r²SCAN gives tetragonal Bi<sub>2</sub>ScAlO<sub>6</sub> (P4/mmm) (remark: doubtful) a hole mass (harmonic mean over directions) of 1.434 m_e.
WC gives rhombohedral CdZrN<sub>2</sub> (R-3m) a computed band gap of 1.64 eV.
SevenNet-l3i5 (machine-learned potential) predicts that orthorhombic CoPt<sub>3</sub>Cu<sub>3</sub> (Imm2) has a bulk modulus of 205 GPa.
GGA-PBEsol gives anti-Ruddlesden–Popper Ba4As2O (I4/mmm) (+0.8% biaxial strain in the (100) plane) a hole mass (harmonic mean over directions) of 0.251 m_e, an energy relative to the unstrained cell of 1.197 meV/atom and a mean in-plane stress, positive in tension of 0.755 GPa.
DFT-LDA gives orthorhombic TiVO<sub>4</sub> (Pmn2<sub>1</sub>) (sheared by +2.25% between the [001] and [100] axes) a largest spin moment on one atom of 0.813 μB.
SevenNet-l3i5 (machine-learned potential) gives monoclinic W<sub>2</sub>MoSi<sub>6</sub> (C2/m) a formation energy of -0.42 eV/atom.
When PbZrO3 (Pbam) is measured, the volume is 14.27 Å³/atom (100 K, diffraction). PET-MAD-S 1.6 (machine-learned potential) gives tetragonal lead(II) zirconate (P4mm) a volume of 14.6 Å³/atom.
PBE0@PBE gives HfZrSi2O8 (I-4m2) (-3% biaxial strain in the (001) plane) a computed band gap of 8.00 eV.
MACE-MPA-0+D3(BJ) (machine-learned potential) gives rhombohedral Zn<sub>2</sub>SnGeO<sub>6</sub> (R3) a shear modulus (Hill average) of 86.13 GPa, a Young's modulus (Hill average) of 224.9 GPa, an elastic constant C11 of 337.7 GPa, an elastic constant C12 of 152.2 GPa, an elastic constant C13 of 124.3 GPa and an elastic constant C33 of 273.4 GPa.
GGA-PBE gives cubic Mo<sub>2</sub>FeCo<sub>3</sub>Ga<sub>2</sub> (Pn-3m) a net magnetic moment of 0.60 μB/atom.
SevenNet-0 (machine-learned potential) gives trigonal BeZn<sub>3</sub>S<sub>4</sub> (P3m1) (remark: without LO-TO splitting) a highest zone-center phonon frequency of 575 cm-1.
GGA-PBE gives face-centered cubic elemental tin a density of states within about 0.2 eV of the Fermi level of 0.548 states/eV per atom, a mean Fermi velocity of 14.48 10⁵ m/s, a Drude plasma energy (mean over directions) of 10.52 eV, a resistivity times mean free path, ρλ (mean over directions) of 6.736 10⁻¹⁶ Ω m² and an energy relative to the β-tin structure of 25.43 meV/atom.